Simulation summary

At the HSEsol level, ordered KI$_{0.25}$Cl$_{0.25}$Br$_{0.5}$ (I$\bar{4}$) ((001) plane strained biaxially by +0.75%) shows a calculated lowest direct band-gap energy E$_{dir}$ of 4.979 eV.
According to DFT (r2SCAN), Ti2Nb2Ru (R-3m) (remark: without LO-TO splitting) has a highest optical phonon frequency at Γ of 272 1/cm.
At the hybrid DFT (HSE06) level, AlN (F-43m) (+2.4% shear strain between [001] and [110]) (remark: without LO-TO splitting) shows a highest optical phonon frequency at Γ of 674 1/cm. Experimentally, AlN (F-43m) has a highest zone-centre phonon of 646 cm⁻¹ (film, infrared spectroscopic ellipsometry).
At the DFT (LDA) level, RbCa2Cl5 (Immm) (at 6 GPa) shows a calculated lowest direct band-gap energy E$_{dir}$ of 4.319 eV.
At the HSE06+D3(BJ) level, Pt$_3$TeSe$_5$ (P3m1) shows a formation energy of -0.5 eV/atom.
At the rev-vdW-DF2 level, GeBr4 (I-42m) (remark: without LO-TO splitting) shows a highest optical phonon frequency at Γ of 300 1/cm.
According to hybrid DFT (HSE06), Ba$_2$TlNbO$_6$ (I4/m) (remark: without LO-TO splitting) has a highest optical phonon frequency at Γ of 791 1/cm.
At the PET-OMat-S (machine-learned potential) level, CsLi$_2$P (Pmmn) shows a formation energy of -0.5 eV/atom.
According to DFT-PBEsol, Mg$_7$Se$_6$Te (R3m) has a formation energy of -1.1 eV/atom.
According to DFT-PBEsol, TaPd2 (Immm) (+2.4% biaxial strain in the (001) plane) (remark: doubtful: the average over energy may be far from the value at the Fermi level itself, and can even change the other way) has a near-Fermi-level density of states (DOS, window half-width ≈ 0.2 eV) of 0.612 states/eV per atom.
According to DFT (r2SCAN), Au$_3$AsTe$_4$ (I$\bar{4}$2m) ((001) plane strained biaxially by +1.5%) (remark: without LO-TO splitting) has a highest optical phonon frequency at Γ of 168 1/cm.
According to DD-PBE0, SrB$_2$HfO$_6$ (R$\bar{3}$c) (in the unit cell of BaB$_2$HfO$_6$) has a calculated energy band gap of 8.2 eV.